DFT results

Formula; Symmetry; System; Functional; Remark; Result; experimental value
cristobalite-type boron phosphate; #82; -; r2SCAN; without LO-TO splitting; highest phonon wavenumber at q = 0 (without LO–TO splitting) 1129 cm-1; -
V₂In; #139; -; PBEsol; -; "density of states within about 0.2 eV of the Fermi energy 0.711 states/eV per atom; mean Fermi speed 3.448 10⁵ m/s; Hill-averaged shear modulus G_H 91.11 GPa; Young's modulus (Voigt–Reuss–Hill average) 226.4 GPa; stiffness matrix element C11 249.2 GPa; stiffness matrix element C12 117.3 GPa"; -
TiRuCoP₂; #119; -; r2SCAN; -; c-axis resistivity scaling figure of merit (ρ_0λ) 8.492 10⁻¹⁶ Ω m²; -
Hg₂SnPbAs₄; #121; -; LDA; -; lowest ω_opt(Γ) (< 0 if imaginary) 20.97 cm-1; -
ZrTiN2; P-6m2; -; HSE06; -; calculated band gap 0.00 eV; -
Ni₂AuGa; #123; biaxially strained by -2.4% in the (001) plane; r2SCAN; -; volume per atom 12.7 Å^3/atom; -
rhombohedral lanthanum aluminate; #167; +1% [11-20] uniaxial strain; PBEsol; -; volume per atom 10.8 Å^3/atom; unstrained LaAlO3 (R-3c): volume = 10.85 Å³/atom (diffraction)
BaCuSn₂; #166; -; PBEsol; -; bulk modulus B_0 50 GPa; -
EuMoCoP₂; #119; -; r2SCAN; doubtful: it relaxed to a cell whose proportions differ from the given one's by over 8%; net spin moment 1.27 μ_B/atom; -
Ru5Ge; P2/m; -; LDA; -; density of states within about 0.4 eV of the Fermi energy 1.069 states/eV per atom; -
AlB₄N₅; #82; +4.5% biaxial strain in (001), no Poisson relaxation; GFN1-xTB (tight binding); -; calculated band gap 3.95 eV; -
AgIn; #38; -; SevenNet-l3i5 (machine-learned potential); -; formation energy 0.01 eV atom⁻¹; -
Zr₄IrCu; #65; -; rev-vdW-DF2; -; formation energy -0.42 eV atom⁻¹; -
barium platinate; #63; -; PBEsol; -; bulk modulus B_0 156 GPa; -
BaMg5P4; P-3m1; -; HSE06; -; calculated direct band gap 2.233 eV; -
Cs5AgCl4; I4/mmm; -0.8% uniaxial strain along [001]; PBEsol; -; lowest ω_opt(Γ) (< 0 if imaginary) 15.06 cm-1; -
CaMg2PAs; P3m1; -; PBEsol; -; "hole effective mass m_h* harmonically averaged over directions 0.292 mₑ; Hill-averaged shear modulus G_H 40.45 GPa; Young's modulus (Voigt–Reuss–Hill average) 97.96 GPa; stiffness matrix element C11 113.7 GPa; stiffness matrix element C12 38.04 GPa"; -
Al₄NAs₃; #38; biaxially strained by +1% in the (001) plane; mBEEF; doubtful: the gap is so narrow that the bands may be crossed or inverted; calculated direct band gap 0.056 eV; -
PbBiO₂F; #11; -; r2SCAN; -; "cell parameter a 6.557 Å; unit-cell parameter b 3.854 Å; unit-cell edge length c 7.804 Å; theoretical density 8.505 g/cm^3; nearest-neighbor distance averaged over all atoms 2.355 Å; cell angle beta (conventional cell) 112.3 deg"; -
Cd₂Hg₃S₅; #160; -; PBEsol; without LO-TO splitting; highest phonon wavenumber at q = 0 (without LO–TO splitting) 288 cm-1; -
ZrPtGe₂; #129; in the ZrCoGe₂ lattice; r2SCAN; -; "phonon resistivity ρ_ph perpendicular to c at room temperature 19.74 μΩ·cm; ρ_ph(300 K) along c 37.63 μΩ·cm; electron-phonon interaction constant lambda 0.540; 300 K electron mean free path 6.727 nm"; -
SrMg₄S₅; #12; -; r2SCAN; -; "lowest ω_opt(Γ) (< 0 if imaginary) 100.6 cm-1; ⟨ε_∞⟩ 4.885; mean long-wavelength refractive index 2.210"; -
L12 CrPt3; Pm-3m; -; r2SCAN; without LO-TO splitting; highest phonon wavenumber at q = 0 (without LO–TO splitting) 211 cm-1; -
TaNbCo₃Cu; #160; -; SG4; -; density of states within about 0.2 eV of the Fermi energy 1.192 states/eV per atom; -
Zr₄AlGe; #97; -; PBEsol; -; "stiffness matrix element C33 214.2 GPa; stiffness matrix element C44 93.87 GPa; Poisson's ratio (Voigt–Reuss–Hill average) 0.250; longitudinal wave velocity of the polycrystalline aggregate 5.706 km/s; aggregate shear-wave velocity V_S 3.294 km/s; Debye temperature from elastic wave velocities 402.2 K"; -
CsKLi₄AsP; #25; -; LDA; -; lowest ω_opt(Γ) (< 0 if imaginary) 55.26 cm-1; -
Sr₃CaCl₈; #221; -; TPSS; -; volume per atom 28.0 Å^3/atom; -
Sb2S2Se; R-3m; at 1.5 GPa; rVV10; without LO-TO splitting; highest phonon wavenumber at q = 0 (without LO–TO splitting) 266 cm-1; -
Cs₄CuAg₃Po₄; #121; -; PET-MAD-S 1.6 (machine-learned potential); -; bulk modulus B_0 20 GPa; -
cadmium telluride; #62; -; PET-MAD-S 1.6 (machine-learned potential); -; "mean phonon thermal conductivity κ_ph at a temperature of 300 K 1.223 W m⁻¹ K⁻¹; isotropic average of the lattice thermal conductivity tensor at room temperature in the absence of isotopic disorder 1.229 W m⁻¹ K⁻¹"; CdTe (F-43m): thermal conductivity = 6.2 W/(m K)
Bi₂TaNbO₈; #5; -; PBEsol; -; "hole effective mass m_h* harmonically averaged over directions 0.682 mₑ; Hill-averaged shear modulus G_H 60.02 GPa; Young's modulus (Voigt–Reuss–Hill average) 158.7 GPa; maximum zone-centre vibrational frequency of the computational cell 745.7 cm-1; ΔE_mix vs. C2/c BiNbO₄ and C2/c BiTaO₄ 0.512 meV per atom; Poisson's ratio (Voigt–Reuss–Hill average) 0.322"; -
germanium disulfide; #122; biaxially strained by +1.5% in the (001) plane; HSE06; without LO-TO splitting; highest phonon wavenumber at q = 0 (without LO–TO splitting) 411 cm-1; -